Formula	Symmetry	Case	measured	Method	Remark	Result
ordered Ta1.5Nb0.5O5	Pm	-	-	DFT-PBEsol	-	smallest first-neighbour distance of tantalum 1.879 Å; longest Ta bond length in the first coordination shell 2.202 Å
AuNaTe4	P2/c	-	-	DFT-PBEsol	doubtful: the gap is so narrow that the bands may be inverted	me* 0.27 m_e
HgTiNSb	P3m1	-	-	DFT-PBE	-	volume 24.5 Å³ per atom
RbI	Pm-3m	on the lattice of KI	unstrained RbI (Fm-3m): refractive index = 1.6474 (at 589.3 nm); unstrained RbI (rock-salt, Fm-3m): electronic permittivity = 2.63 (square of optical refractive index)	DFT-PBEsol	-	⟨ε∞⟩ 3.564; polarization-averaged long-wavelength refractive index 1.888; signed birefringence (nε − nω) 0.000
ordered ZnS0.5Se0.5	R3m	-	-	PBE0@PBE	-	calculated band gap Eg 3.08 eV
ordered W0.5Mo0.5Te0.5Se1.5	P1	-	-	r2SCAN+rVV10	doubtful	me* 0.58 m_e
PbPS3	P21/c	-	density = 4.78 g/cm³ (monoclinic), a = 6.603, b = 7.456 Å (single crystal, single-crystal X-ray diffraction, on the paper's own axes)	DFT-PBEsol	-	density 4.883 g/cm3; average distance from each atom to its closest neighbor 2.219 Å; lattice parameter a 6.616 Å; b lattice parameter 7.429 Å; c 11.22 Å; lattice angle β of the conventional cell 124.4 deg
ordered Cd0.5Zn0.5SnO3	R3	-	-	DFT-PBEsol	-	calculated band gap Eg 1.19 eV
Na4Fe3NiO8	R-3m	-	-	PBE+U	-	lattice parameter a 6.084 Å; c 16.26 Å
Pt3NiGeSi3	Pm	-	-	DFT-PBEsol	-	DOS within ~0.2 eV of EF 0.281 states/eV per atom
SiWO4	Cmmm	-	-	DFT-PBEsol	-	formation energy -2.33 eV/atom
LaLi2In	Fm-3m	at 0.5 GPa	-	DFT-PBEsol	-	calculated band gap Eg 0.00 eV
ordered Ga0.2Al0.8P	Cm	+2% (001) biaxial strain	-	PBE+D3(BJ)	-	calculated band gap Eg 1.42 eV
MoGeSi	I4mm	-	-	SCAN	-	DOS within ~0.2 eV of EF 0.092 states/eV per atom
Ge	P43212	-	-	DFT (LDA)	-	calculated band gap Eg 0.45 eV
Sc2CS	R3m	-	-	DFT-PBEsol	-	volume 19.4 Å³ per atom
LiIO3	P6_3	-	static permittivity = 6.6 (for longitudinal-wave transducer element)	DFT-PBE	-	static k value 8.3
SnSi3	P-4m2	-	-	GFN1-xTB (tight binding)	-	Voigt–Reuss–Hill shear modulus 32.66 GPa; VRH Young's modulus 86.29 GPa; elastic constant C11 128.2 GPa; elastic constant C12 44.89 GPa; elastic constant C13 65.03 GPa; elastic constant C33 116.8 GPa
wurtzite ZnTe	P6_3mc	+2.4% (0001) biaxial strain	unstrained ZnTe (P63mc): volume = 27.59 Å³/atom (diffraction)	PBE+D3(BJ)	-	volume 29.0 Å³ per atom
BaSc2Si2O8	P-3c1	-	-	MACE-MPA-0 (machine-learned potential)	without LO-TO splitting	maximum zone-center phonon frequency (no LO-TO splitting) 1063 cm⁻¹
InScAlN3	Cm	-	-	PET-OMAD-S (machine-learned potential)	without LO-TO splitting	maximum zone-center phonon frequency (no LO-TO splitting) 711 cm⁻¹
ordered InGa0.5Al0.5O3	R3	-	-	GW (G₀W₀@PBE)	-	calculated lowest direct bandgap 3.864 eV
ZrWC2	Pmm2	-	-	DFT-PBE	-	volume 11.9 Å³ per atom
BiScSeTe2	-	2D sheet	-	DFT-HSE06	-	calculated lowest direct bandgap 1.431 eV
Sr2ZnMoO6	Fm-3m	at p = 2.5 GPa	-	PET-MAD-S 1.6 (machine-learned potential)	without LO-TO splitting	maximum zone-center phonon frequency (no LO-TO splitting) 847 cm⁻¹
AlN	Fm-3m	-	AlN (wurtzite, P63mc): band gap = 6.28 eV (300 K)	DFT-PBEsol	doubtful	calculated band gap Eg 4.59 eV
Os3NiSb3As5	Pm	-3% (001) biaxial strain	-	DFT-r2SCAN	doubtful	DOS within ~0.4 eV of EF 0.240 states/eV per atom
ordered Cd0.25Zn0.75O	Amm2	-	Cd0.25Zn0.75O (alloy, P63mc): band gap = 2.46 eV (film, near-band-edge luminescence)	GLLB-SC	-	calculated band gap Eg 1.52 eV
ZrSiC2	R3m	-	-	DFT-PBE	-	me* 0.49 m_e
Ba3GaPO7	P63mc	-	-	DFT-r2SCAN	-	formation energy -2.84 eV/atom
LiRuGa2	Fm-3m	-	-	MS2	-	formation energy -0.37 eV/atom
MnFePtNi9	P4mm	-	-	DFT-PBEsol	-	lattice parameter a 3.535 Å; c 10.61 Å; density 10.45 g/cm3; average distance from each atom to its closest neighbor 2.471 Å; smallest first-neighbour distance of manganese 2.482 Å; longest Mn bond length in the first coordination shell 2.500 Å